* Sb₂CuTe₄ [P3m1, #156]: r2SCAN+rVV10 volume per atom 30.1 Å³/atom
* Ca₆SSe₃Te₂ [C2/m, #12]: SevenNet-l3i5 (machine-learned potential) lowest zone-center optical phonon frequency (negative if imaginary) 51.97 cm^-1
* BaCa2Zn2CdIn [R3m]: optB88-vdW volume per atom 28.9 Å³/atom
* C₆H₄ClNO₂ [P-1, #2], at 3 gigapascals: HSE06+D3 longest C–X distance (X = first-shell neighbor) 1.466 Å, volume change -14.08 %
* Ag₂GaAsSe₄ [I-4, #82]: HSE06 hybrid DFT absorption edge at α = 10 μm⁻¹ 1.849 eV, 589 nm reflectivity 35.51 %, optical constant n at 589 nm 3.260, extinction coefficient k at 589 nm 1.440, optical constant n at 193 nm 2.013, extinction coefficient k at 193 nm 1.549
* CsYCdCl₆ [P312, #149]: SCAN (remark: doubtful: it includes the strain energy of another functional's geometry) E_form -2.19 eV/atom
* SnSO3 [P21/m]: SevenNet-0 (machine-learned potential) (remark: doubtful: the cell is unstable against strain in DFT) bulk elastic modulus 16 GPa
* KTe₃ [C2/m, #12]: DFT (PBEsol) volume per atom 39.3 Å³/atom
* C2H6S2 [P212121], +3% shear strain between [100] and [010]: HSE06+D3(BJ) average electron effective mass 1.59 m_e
* HfTaAl [P63/mmc]: DFT (PBEsol) single-crystal elastic constant C33 350.5 GPa, single-crystal elastic constant C44 62.43 GPa, Voigt-Reuss-Hill Poisson ratio ν_VRH 0.282, longitudinal wave speed cL in a polycrystal 4.641 km s⁻¹, vt (polycrystal) 2.559 km s⁻¹, Debye temperature (elastic) 324.8 K
* La₃Sn₄Ge₂ [C2/m, #12]: HSE06 hybrid DFT DOS within ~0.2 eV of EF 0.380 states/eV per atom, modulus of rigidity (Hill average) 31.00 GPa, Young's modulus E in the Hill approximation 79.24 GPa, Voigt-Reuss-Hill Poisson ratio ν_VRH 0.278, longitudinal wave speed cL in a polycrystal 3.821 km s⁻¹, vt (polycrystal) 2.119 km s⁻¹
* Mg₂Hg₃Zn₂Te₇ [R3m, #160]: DFT (PBEsol) E_form -0.39 eV/atom
* CaNiPt₃S₅O₃ [Cm, #8]: BLYP (remark: not the ground state) net magnetic moment μ 0.15 μB per atom
* Ag₂CuAl [P4/mmm, #123]: PET-OMat-S (machine-learned potential) (remark: without LO-TO splitting) highest-frequency Γ mode without LO–TO splitting 236 cm^-1
* In₅AlP₆ [Pm, #6], +2.25% biaxial strain parallel to (010): DFT (PBEsol) hole effective mass (harmonic mean over directions) 0.134 m_e, E(ε) − E(0) 10.23 meV/atom, half-trace of the in-plane stress tensor (compression negative) 2.941 GPa
* Rb₂PuO₂Cl₄ [C2/m, #12]: DFT (PBEsol) net magnetic moment μ 0.22 μB per atom
* TaCo5Zn4 [P4/mmm]: MACE-MPA-0 (machine-learned potential) (remark: doubtful: the cell is unstable against strain in DFT) bulk elastic modulus 164 GPa
* Ba3CoV2O9 [P-3m1]: PET-OMat-S (machine-learned potential) (remark: without LO-TO splitting) highest-frequency Γ mode without LO–TO splitting 728 cm^-1
* Ca₃ZnO [Pm-3m, #221]: HISS bulk elastic modulus 50 GPa
* Ti₅W₄ [P-3m1, #164]: DFT (PBEsol) volume per atom 15.8 Å³/atom
* ordered Ga₂.₅Al₀.₅BN₄ [P3m1, #156], at 6 gigapascals: r2SCAN meta-GGA average electron effective mass 0.33 m_e
* TiMoNiCo5 [Pmm2]: EAM (force field) (remark: without LO-TO splitting) highest-frequency Γ mode without LO–TO splitting 320 cm^-1
* Co₂As (dicobalt arsenide) [I4/mmm, #139]: HSE06 hybrid DFT Debye temperature (elastic) 498.0 K
* SnZnSSe [P3m1], +3% biaxial strain in the (0001) plane, other dimensions held: GW (G0W0@PBEsol) calculated lowest direct band-gap energy E_dir 1.227 eV
* Sn₂HgSeTe₂ [Imm2, #44]: r2SCAN meta-GGA E_form -0.23 eV/atom
* C₄₀H₂₄S₂ [P-1, #2], at 3 gigapascals: MN12-SX calculated lowest direct band-gap energy E_dir 0.952 eV; vs experiment: C40H24S2 (P-1): optical gap = 1.81 eV (film, UV-vis absorption onset)
* Ni₆AlTe₂ [I4mm, #107], uniaxial ε_[001] = +3%, ε⊥ = 0: MS-PBEl DOS within ~0.2 eV of EF 0.600 states/eV per atom
* Li2MoS4 [I-42m]: rev-vdW-DF2 volume per atom 23.7 Å³/atom
* NbCu₇ [Fm-3m, #225]: r2SCAN meta-GGA E_form 0.24 eV/atom
* Cu₂HgTiS₄ [I-42m, #121], +2.25% strain applied along the [100] axis: WC average electron effective mass 0.68 m_e
* Pb₃GeS₂SeTe [I4mm, #107]: PET-MAD-S 1.6 (machine-learned potential) E_form -0.47 eV/atom
* Co₅Al [P4/mmm, #123]: BEEF-vdW net magnetic moment μ 1.16 μB per atom